orthorhombic NiAg₇ (Cmmm) was studied in PET-OMat-S (machine-learned potential), where its cell volume per atom equals 16.9 Å^3/atom. tetragonal Ca₂TiRuO₆ (P4/mmm) was studied in DFT-PBE, where its magnetic moment per atom equals 0.04 μB/atom. ScZr3Si4 (Imm2) (+3% biaxial strain in the (001) plane, other dimensions held) was studied in DFT-PBE, where its DOS within ~0.2 eV of EF equals 0.507 states/eV per atom, its ΔE vs. the undeformed cell equals 28.51 meV atom⁻¹ and its mean in-plane stress σ∥ (positive = tensile) equals 8.197 GPa. Experiment gives LaAuAl3 (I4mm) at ambient pressure a = 4.366 Å (295 K). Within DFT-PBEsol, tetragonal LaAuAl₃ (I4mm) (under 1.5 GPa pressure) is found to have a unit-cell parameter a of 4.315 Å, a lattice parameter c of 10.81 Å, a density ρ of 6.880 g/cm3, an average nearest-neighbor distance of 2.645 Å, a shortest La–X distance (X in the first shell) of 3.209 Å and a longest La bond length in the first coordination shell of 3.925 Å. Within MACE-MPA-0 (machine-learned potential), tetragonal InAuSb₂ (P4̄m2) is found to have a bulk modulus B0 of 43 GPa. tetragonal Li₂TaNbO₆ (P4/m) was studied in BLYP+U, where its cell volume per atom equals 12.0 Å^3/atom. Experimentally, Cu2O (Pn-3m) has a volume of 12.96 Å³/atom (diffraction). Within PW91, Cu2O (Pn-3m) is found to have a cell volume per atom of 13.3 Å^3/atom. monoclinic Mn₃FeP₄ (Pm) ((010)-plane biaxial strain: +1.5%, cell clamped out of plane) was studied in DFT-PBE, where its DOS within ~0.2 eV of EF equals 0.613 states/eV per atom, its spin polarization ratio near the Fermi energy equals -51.52 %, its max. atomic spin moment ms equals 1.571 Bohr magnetons and its mean in-plane stress σ∥ (positive = tensile) equals 6.900 GPa. cubic ZnCdGa₄O₈ (F4̄3m) was studied in MACE-MPA-0 (machine-learned potential) (remark: without LO-TO splitting), where its maximum zone-center phonon frequency (no LO-TO splitting) equals 701 cm⁻¹. Within PET-MAD-S 1.6 (machine-learned potential), rhombohedral Ti₃PtS₈ (R3̄m) is found to have a ΔEf of -1.20 eV/atom. orthorhombic Sc₃Ta₃Al₂N₂ (Amm2) (+3% [100] uniaxial strain) was studied in DFT-PBEsol, where its cell volume per atom equals 15.5 Å^3/atom. Within DFT-PBEsol, monoclinic HfZrTa₂O₈ (Pm) is found to have a DOS within ~0.4 eV of EF of 0.394 states/eV per atom. Within SCAN, trigonal CuZnO₂ (P3m1) is found to have a DOS within ~0.2 eV of EF of 0.670 states/eV per atom and an average vF of 2.144 10⁵ m/s. Within DFT-PBEsol, monoclinic Zn₆WTeN₈ (Pm) (-1.2% [001] uniaxial strain) is found to have a longest N bond length in the first coordination shell of 2.052 Å and a mean lateral strain ε_lat of 0.367 %. Within GLLB-SC, tetragonal KInTe₂ (I4/mcm) is found to have a harmonic mean of the directional hole effective masses of 0.711 m₀. Within DFT (LDA), monoclinic SnSi₂O₆ (C2) ((100)-plane biaxial strain: +2.4%, cell clamped out of plane) is found to have a computed direct band gap of 3.386 eV. Experiment gives CuInTe2 (I-42d) a bulk modulus of 45 GPa (at room temperature). Within DFT-PBE, trigonal CuInTe₂ (P3m1) is found to have a bulk modulus B0 of 40 GPa. orthorhombic RhCoAs (Pnma) (under uniaxial strain of +3.6% in the [010] direction, other dimensions fixed) was studied in DFT-PBE, where its magnetic moment per atom equals 0.16 μB/atom. Within DFT-r2SCAN, hexagonal WSe₃ (P6/mmm) is found to have a DOS within ~0.4 eV of EF of 0.671 states/eV per atom and a structural energy difference relative to the P4/ncc form of 313.4 meV atom⁻¹. tetragonal TiH₂ was studied in RPBE, where its DOS within ~0.2 eV of EF equals 0.373 states/eV per atom, its orientationally averaged unscreened plasma frequency equals 3.189 eV, its ħω_p,ab equals 3.119 eV, its bare c-axis plasma frequency ωp,c equals 3.325 eV, its ρ × λ (directional average) equals 15.21 10⁻¹⁶ Ω m² and its basal-plane ρλ equals 15.93 10⁻¹⁶ Ω m². hexagonal BiVSe₄ (P6̄m2) was studied in MS2, where its DOS within ~0.2 eV of EF equals 0.448 states/eV per atom, its spin polarization ratio near the Fermi energy equals 21.58 % and its max. atomic spin moment ms equals 1.201 Bohr magnetons. Within PBE+D3(BJ), monoclinic ZrPtS₄ (C2/m) (ε_biax = +1.5% in the (100) plane) is found to have a cell volume per atom of 20.4 Å^3/atom. Within DFT-r2SCAN, NaGe5 (P-421m) (-2% uniaxial strain along [110]) is found to have a cell volume per atom of 20.4 Å^3/atom. As measured, unstrained BaTiO3 (P4mm) has a smallest direct gap of 3.05 eV (298 K, optical absorption). Within GW (G₀W₀@PBE), orthorhombic perovskite BaTiO₃ (ε_biax = -0.75% in the (010) plane) is found to have a computed direct band gap of 3.893 eV.